How well do first-principles methods describe K2SnTe3 (Cmce)?

### Volume
| source | value | notes |
|---|---|---|
| PET-OMAD-S (machine-learned potential) | 34.98 Å³/atom | calculated |
| PBE+D3 | 36.69 Å³/atom | calculated |
| hybrid DFT (HSE06) | 37.32 Å³/atom | calculated |
| MACE-MPA-0 (machine-learned potential) | 39.05 Å³/atom | calculated |
| DFT (r2SCAN) | 37.11 Å³/atom | calculated |
| r2SCAN+rVV10 | 35.72 Å³/atom | calculated |
| DFT (PBE) | 37.76 Å³/atom | calculated |
| lab | 36.01 Å³/atom | 170 K, diffraction |